Calculated properties

According to MACE-MPA-0 (machine-learned potential), Mg3BN3 (space group P4/mmm) has a C44 of 33.62 GPa, a ν_VRH of 0.269, a longitudinal wave velocity of the polycrystalline aggregate of 7.612 km/s, a polycrystalline transverse sound velocity of 4.282 km/s and a Debye temperature ΘD from the average sound velocity of 639.8 K.
At the r²SCAN+SOC level, L12 MnNi3 (space group Pm-3m, #221) (-1.6% biaxial strain parallel to (001)) shows a DOS within ~0.2 eV of EF of 0.512 states/eV per atom, a largest atomic spin magnetic moment of 3.598 μB and a max. abs. orbital moment on a single atom of 0.031 μB. As measured, unstrained MnNi3 (Pm-3m) has an ordered moment of 3.2 μB (for Mn, ordered alloy).
At the SevenNet-l3i5+D3(BJ) (machine-learned potential) level, HfTeSe2S2 (space group P-1, #2) shows an incompressibility of 32 GPa.
According to r²SCAN+D3(BJ), Pd2Te2IBr3 (space group Pm, #6) has a volume of 27.6 Å^3/atom.
According to PBEsol, YZrPSe (space group R3m, #160) has an incompressibility of 104 GPa.
At the SevenNet-0 (machine-learned potential) level, BaSi2 (space group P6/mmm, #191) (-1% biaxial strain parallel to (11-20)) shows an E_strain of 0.605 meV/atom and an average in-plane stress (tensile positive) of -0.400 GPa.
According to r2SCAN, CoSnF6 (space group R-3, #148) has a volume of 13.3 Å^3/atom. Experiment gives it a volume of 13.65 Å³/atom (diffraction).
At the r²SCAN+rVV10 level, VWS3Se (space group P3m1, #156) shows a DOS within ~0.2 eV of EF of 0.119 states/eV per atom, a spin polarization P close to the Fermi level of -66.99 % and a largest atomic spin magnetic moment of 1.004 μB.
According to MS2, Sr2AgGa3 (space group P-6m2) has a DOS within ~0.2 eV of EF of 0.694 states/eV per atom.
At the HISS level, CdSe (space group P3121) (remark: doubtful) shows a lowest optical phonon frequency at Γ (imaginary shown as negative) of 18.91 cm^-1.
According to PBEsol, Ag2SnSb2 (space group R-3m, #166) has a volume of 23.7 Å^3/atom.
At the PET-OMAD-S (machine-learned potential) level, YMg3Pt4Sb4 (space group P-43m, #215) shows a heat of formation of -0.79 eV atom⁻¹.
At the r2SCAN level, LiNbOsGe (space group F-43m, #216) shows a crystallographic density Dx of 10.53 g cm⁻³, a mean nearest-neighbour distance of 2.649 Å, a unit cell dimension a of 6.117 Å and a Ge-site bond length averaged over the 8 nearest neighbours of 2.649 Å.
According to r2SCAN, ScPd2Si2 (space group I4/mmm, #139) has a heat of formation of -0.86 eV atom⁻¹.
At the r2SCAN level, Hg2Cd2SeTe3 (space group Fmm2, #42) shows a volume of 33.7 Å^3/atom.
At the MACE-MPA-0 (machine-learned potential) level, LiTiTe2 (space group P-3m1) (remark: without LO-TO splitting) shows an ω_max(Γ) of 284 cm^-1.
According to PET-OMat-S (machine-learned potential), Mg2ZrCu (space group I4/mmm, #139) (remark: without LO-TO splitting) has an ω_max(Γ) of 256 cm^-1.
At the PBEsol level, SnGeSi (space group P-3m1) (+5.4% shear strain between [11-20] and [1-100]) shows a lowest optical phonon frequency at Γ (imaginary shown as negative) of 38.29 cm^-1.
At the PBEsol level, fcc Pt (+3% strain along [111], no Poisson relaxation) shows an intrinsic resistivity at 300 K of 9.4 uOhm cm. As measured, unstrained Pt (face-centered cubic, Fm-3m) has a resistivity of 10.6 μΩ cm.
According to PBEsol, CV2 (space group P-3m1, #164) has a heat of formation of -0.54 eV atom⁻¹. Measurements on CV2 (phase not stated) find a formation enthalpy of -147.28 kJ/mol (298 K).
According to r2SCAN, Ta3NbPd8 (space group C2/m) has a heat of formation of -0.46 eV atom⁻¹.
At the r²SCAN+rVV10 level, Ti3S2Se4 (space group P3m1, #156) shows a lowest optical phonon frequency at Γ (imaginary shown as negative) of 25.45 cm^-1.
At the HSE06 level, Cs2SrH4 (space group I4/mmm, #139) (at the lattice parameters of Cs2CaH4) shows a calculated minimum direct band gap of 3.779 eV.
At the PET-OMat-S (machine-learned potential) level, YAlPAs (space group Cc, #9) shows an incompressibility of 61 GPa.
According to PBEsol, MoSi2C3 (space group Imm2, #44) has a lowest optical phonon frequency at Γ (imaginary shown as negative) of 175.8 cm^-1.
At the r2SCAN level, Li2ThSnSe4 (space group P2/m) (-3% biaxial strain in the (001) plane) shows an E_strain of 11.26 meV/atom and an average in-plane stress (tensile positive) of -2.500 GPa.
At the PBEsol level, Sr2PdAl (space group R3m, #160) shows a volume of 33.1 Å^3/atom.
At the HSE06 level, LuIn3C6N12 (space group R3, #146) shows a hole effective mass (harmonic mean over directions) of 1.590 m_0, a VRH shear modulus G of 30.70 GPa, an E_VRH of 82.07 GPa, an ω_max(Γ) of the simulation cell of 2301 cm^-1, a mixing energy relative to Lu2C3N6 and In2C3N6 in the R-3c structure of 5.147 meV/atom and a ν_VRH of 0.337.
At the evGW0@PBEsol level, Ga2IClBr4 (space group P1, #1) shows a calculated VBM–CBM gap of 3.83 eV.
At the SOGGA11 level, Bi2O2S (space group P-3m1, #164) (-2% biaxial strain parallel to (0001)) shows an average in-plane stress (tensile positive) of -2.837 GPa.
According to LDA, Bi3Sb2S (space group P-3m1, #164) has an incompressibility of 67 GPa.
At the HSEsol level, MnNi3Ga2 (space group P-3m1, #164) (+1.5% biaxial strain in (0001), no Poisson relaxation) shows a total magnetic moment per atom of 0.98 μB per atom.